Simulation summary

Formula & Symmetry & System & Theory & Remark & Result & expt. \\
\hline
orthorhombic RuN2 (ruthenium dinitride) & Pnnm, no. 58 & nitrogen-site fluorine (FN), sublattice concentration 1/16 & DFT-r2SCAN & - & lattice constant a 4.078 Å; lattice constant b 4.904 Å; lattice constant c 2.760 Å; mean distance from the doped site to its nearest neighbour 2.092 Å; change in volume per atom 2.464 % & - \\
orthorhombic CdH2F4 & Fddd, no. 70 & - & DFT-HSE06 & - & theoretical band gap 7.02 eV & - \\
monoclinic ordered MgSn0.5Ge0.5N2 & Pc, no. 7 & magnesium-site copper (CuMg) (site 1 of 2), 12.5% Cu-doped & HSEsol & - & theoretical gap between filled and empty levels 1.858 eV; net spin moment of the cell 1 μB; largest spin moment on one atom 0.656 μB & - \\
trigonal ZrSn4S7Se3 & P3m1, no. 156 & selenium-site phosphorus (PSe) (site 1 of 3), sublattice concentration 1/9 & MS0 & doubtful: it includes the strain energy of another functional's geometry & substitution energy 2.06 eV & - \\
hexagonal La3RhNi2Sn3 intermetallic & P-62m, no. 189 & (10-10) facet, film 19.2 angstroms in thickness & DFT-r2SCAN & - & surface energy 1.14 J/m² & - \\
Mg2ScNi9 & R-3m & - & DFT (LDA) & - & density of states within about 0.4 eV of the Fermi level 1.085 states/eV per atom; spin polarisation near the Fermi level -3.64 %; largest spin moment on one atom 0.054 μB & - \\
spinel CdCr2S4 & Fd-3m & - & DFT-PBEsol & - & largest spin moment on one atom 2.879 μB & ordered moment = 3 μB (normal cubic spinel, single crystal, for Cr, 2 K, SQUID magnetometry) \\
MnAgIn2Te4 & I-42m & Hg substituting for In, 1 in 8 & DFT-PBEsol & - & lattice constant a 6.453 Å; lattice constant c 12.59 Å; mean distance from the doped site to its 4 nearest neighbours 2.833 Å; change in volume per atom -0.466 % & - \\
trigonal cesium potassium bromide (CsK2Br3) & P-3m1, no. 164 & neutral cesium vacancy defect (VCs), 24-atom supercell & AM05 & - & net spin moment of the cell 0.977 μB; largest spin moment on one atom 0.112 μB & - \\
monoclinic Hf6C3O2 & C2/m, no. 12 & - & DFT-PBEsol & doubtful: two programs disagree under PBEsol & formation energy -1.59 eV per atom & - \\
rhombohedral ordered In0.6Ga0.4P0.2Sb0.8 & R3m, no. 160 & - & MACE-MPA-0 (machine-learned potential) & without LO-TO splitting & highest zone-center phonon 293 cm⁻¹ & - \\
trigonal RuRh2 intermetallic & P-3m1, no. 164 & - & DFT-r2SCAN & - & lattice constant a 2.682 Å; lattice constant c 6.574 Å; density 12.44 g/cm³; mean distance to the nearest neighbour 2.653 Å; shortest distance between two atoms 2.653 Å & - \\